DFT results

Calculations on SrRuO3 (I4/mcm) (+2.4% biaxial strain in the (001) plane) with vdW-DF-cx yield a density of electronic states g(E) within roughly 0.2 eV on either side of the Fermi level of 0.739 states/eV per atom, a spin polarization around the Fermi energy of -17.80 % and a maximum site-projected spin moment of 0.864 μB. As measured, unstrained SrRuO3 (perovskite, Pnma) has an ordered moment of 1.4 μB (for Ru, neutron diffraction).
Calculations on ZrHf3Si4 (Pm) with PET-MAD-S 1.6 (machine-learned potential) (remark: without LO-TO splitting) yield a maximum zone-center phonon frequency (no LO-TO splitting) of 409 1/cm.
With GGA-PBEsol, we obtain for CrGe₂S₃ (Immm) (uniaxial strain ε = -1.2% along [001]) a maximum distance from Ge to its first-shell neighbors of 2.711 Å and a mean lateral strain ε_lat of 0.384 %.
Calculations on HfSn₃O₈ (Pmmm) (under 6 GPa) with r²SCAN yield a harmonic mean of the directional hole effective masses of 0.940 m_0.
With r²SCAN, we obtain for an ultrathin sheet of Cd₂FeO₆ (remark: doubtful) a work function Φ of 7.86 eV.
With GGA-PBE, we obtain for Co₂Al₁₃Pb (Amm2) a theoretical density of 4.243 g/cc, an average nearest-neighbor distance ⟨dNN⟩ of 2.627 Å, a length of lattice vector a of 9.614 Å, a b lattice parameter of 5.713 Å, a c lattice constant of 9.631 Å and a mean bond length between the Pb site and its 12 nearest neighbours of 2.994 Å.
Calculations on Ba2ScNbO6 (P4/mmm) with LDA (remark: doubtful: it includes the strain energy of another functional's geometry) yield a ΔHf of -3.60 eV per atom.
Calculations on MgLaScO₄ (I4mm) with LAK yield a calculated energy gap of 3.36 eV.
With GGA-PBE, we obtain for PtPd₅Ge₂Si (Pm) (uniaxial ε_[100] = +2%, ε⊥ = 0) an average nearest-neighbor distance ⟨dNN⟩ of 2.508 Å, a shortest Si–neighbor distance in the first coordination shell of 2.515 Å and a maximum distance from Si to its first-shell neighbors of 2.603 Å.
Calculations on hexagonal close-packed La (-0.8% equibiaxial strain in (0001)) with GGA-PBEsol yield an atomic volume of 34.2 A^3/atom. Experiment gives unstrained La (Fm-3m) a volume of 37.30 Å³/atom (diffraction).
Calculations on Pu2C3-type Lu2C3 (I-43d) with GGA-PBEsol yield a ΔHf of -0.30 eV per atom.
With r²SCAN, we obtain for TiSi (Cmmm) (-1.5% equibiaxial strain in (001)) an atomic volume of 14.1 A^3/atom.
With GGA-PBEsol, we obtain for PbFCl-type ZrOS (-2.4% equibiaxial strain in (110)) an atomic volume of 13.0 A^3/atom. In experiments on unstrained ZrOS (P213), the volume is 15.40 Å³/atom (diffraction).
With HSE06@PBE, we obtain for GaN ([11̄00]–[0001] shear strain: +4.5%) a calculated energy gap of 3.08 eV. When unstrained GaN (hexagonal, P63mc) is measured, the band gap is 3.44 eV (298 K).
Calculations on HfZr₂TiSe₈ (P4̄m2) with GGA-PBEsol (remark: doubtful: it includes the strain energy of another functional's geometry) yield a ΔHf of -0.99 eV per atom.
Calculations on ZrW₂MoN₄ (P2/m) (ε_biax = -3% in the (001) plane, all other strains zero) with GGA-PBEsol yield a density of electronic states g(E) within roughly 0.2 eV on either side of the Fermi level of 0.385 states/eV per atom, an energy difference ΔE with respect to the unstrained lattice of 51.95 meV per atom and a direction-averaged in-plane stress σip (positive for tension) of -28.39 GPa.
Calculations on Na₂H₂OSe (Pm) with GGA-PBE yield an electron effective mass m* of 0.34 m_0.
Calculations on CsNbWO₆ (Imma) (+1.5% equibiaxial strain in (100)) with GGA-PBE yield an electron effective mass m* of 0.81 m_0.
With GGA-PBE, we obtain for AlTaO₄ (I4̄m2) a calculated direct band gap of 2.555 eV.
Calculations on SnSiC₂ (P4̄m2) (+0.5% equibiaxial strain in (100)) with GW (G₀W₀@PBE) yield a calculated direct band gap of 2.607 eV.
With AM05, we obtain for AlPO₄ (I4̄) a calculated direct band gap of 5.884 eV.
With GGA-PBEsol, we obtain for CdZn₃Te₄ (P3m1) (-2.4% equibiaxial strain in (0001)) (remark: without LO-TO splitting) a maximum zone-center phonon frequency (no LO-TO splitting) of 200 1/cm.
Calculations on Mn₃SO₆ (R3) with GGA-PBE yield a net magnetization of 0.50 μB per atom.
Calculations on an ultrathin sheet of ZrSSe with HSEsol yield a calculated direct band gap of 1.996 eV.